DFT results

Task: estimate the PET-OMat-S+D3(BJ) (machine-learned potential) result for BeMg3S4 in P-43m.
Answer: average volume per atom 19.9 A^3/atom

Q: What does OFR2 give for Ge₃N₂ in R3̄m?
A: The average volume per atom is 12.8 A^3/atom.

Task: estimate the PET-OMat-S+D3(BJ) (machine-learned potential) result for MgZn₂N₂ in P3̄m1 ((0001) biaxial strain, ε = +1%).
Answer: average volume per atom 11.0 A^3/atom

Q: What does r2SCAN give for sphalerite-type cadmium selenide (+3% strain applied along the [110] axis)?
A: The average volume per atom is 29.1 A^3/atom.
In experiments on unstrained CdSe (P63mc), the volume is 28.05 Å³/atom (diffraction).

Task: estimate the r²SCAN+SOC result for SrAg₅ in F4̄3m.
Answer: average volume per atom 20.8 A^3/atom
In the lab, SrAg5 (P6/mmm) shows a volume of 21.47 Å³/atom (diffraction).

Task: estimate the HISS result for Sc₂AgC in R3̄m (remark: doubtful: it relaxed to a cell whose proportions differ from the given one's by over 8%).
Answer: average volume per atom 17.6 A^3/atom

Q: What does r2SCAN give for ScTiP₂ in P4/mmm?
A: The average volume per atom is 17.0 A^3/atom.

Task: estimate the PET-OMAD-S (machine-learned potential) result for Pd₉Al₂Sn in P3̄m1.
Answer: average volume per atom 14.7 A^3/atom

Q: What does PET-OMat-S (machine-learned potential) give for La₆InAgZn₄ in I4/mmm (+1.2% strain applied along the [001] axis)?
A: The average volume per atom is 27.7 A^3/atom.

Q: What does r2SCAN give for In₂GaP₂As in P3m1?
A: The average volume per atom is 24.8 A^3/atom.

Task: estimate the r2SCAN result for Pd₅In in P2/m.
Answer: average volume per atom 15.6 A^3/atom

Task: estimate the LDA result for Bi₂Te₃ (bismuth(III) telluride) in C2/m.
Answer: average volume per atom 32.9 A^3/atom
In experiments on Bi2Te3 (R-3m), the volume is 33.95 Å³/atom (diffraction).

Q: What does HSE06 give for ZnY₂ScC in P4/mmm?
A: The average volume per atom is 21.6 A^3/atom.

Q: What does PBEsol give for ordered AlP₀.₅Sb₀.₅ in Pmc2₁ (+2.4% strain applied along the [001] axis)?
A: The average volume per atom is 24.8 A^3/atom.

Q: What does HSE06 give for TiV₂Mo in F4̄3m?
A: The average volume per atom is 14.4 A^3/atom.

Q: What does OFR2 give for BaAg₂SnO₄ in I222?
A: The average volume per atom is 16.3 A^3/atom.

Task: estimate the BEEF-vdW result for InB4AsSb4 in R3m.
Answer: average volume per atom 21.3 A^3/atom

Q: What does r2SCAN give for MgNi₂Si₂ in I4/mmm?
A: The average volume per atom is 13.8 A^3/atom.

Q: What does PBEsol give for FePd₂Cu in P4/mmm?
A: The average volume per atom is 13.1 A^3/atom.

Q: What does AM05 give for Ti2N2S in I4/mmm?
A: The average volume per atom is 16.4 A^3/atom.

Task: estimate the r2SCAN result for Au₇Si in Fm3̄m.
Answer: average volume per atom 17.3 A^3/atom

Q: What does GFN1-xTB (tight binding) give for In₃Al₃NP₅ in P3m1 (pressure: 3 GPa)?
A: The average volume per atom is 21.5 A^3/atom.

Q: What does PBEsol give for ordered Mg₀.₄Cd₀.₄Zn₀.₂Se in I4̄m2?
A: The average volume per atom is 26.1 A^3/atom.

Task: estimate the HSE06 result for CoCuPt₈ in Cmmm (remark: doubtful).
Answer: average volume per atom 14.7 A^3/atom

Q: What does r²SCAN+D3(BJ) give for CsNaCdO₂ in C2/m?
A: The average volume per atom is 19.1 A^3/atom.

Task: estimate the LDA result for Zn₃Sb₆Se₂S in Cm.
Answer: average volume per atom 26.6 A^3/atom

Task: estimate the rVV10 result for PoCl in C2/m ((001) biaxial strain, ε = +0.75%).
Answer: average volume per atom 31.4 A^3/atom

Task: estimate the LDA result for ordered Cs₀.₅Rb₀.₅MgCl₃ in Fm3̄m.
Answer: average volume per atom 23.8 A^3/atom

Task: estimate the PBEsol result for LiAgTa₂S₆ in R3.
Answer: average volume per atom 19.0 A^3/atom

Task: estimate the PBEsol result for CuY2S3 in P-3m1.
Answer: average volume per atom 18.9 A^3/atom

Task: estimate the HSE06 result for Si7C in P-4m2 (at 5 GPa).
Answer: average volume per atom 16.6 A^3/atom

Task: estimate the LDA result for L12 Fe₃Ge (-3% strain applied along the [111] axis).
Answer: average volume per atom 11.0 A^3/atom
Measurements on unstrained Fe3Ge (P63/mmc) find a volume of 12.21 Å³/atom (diffraction).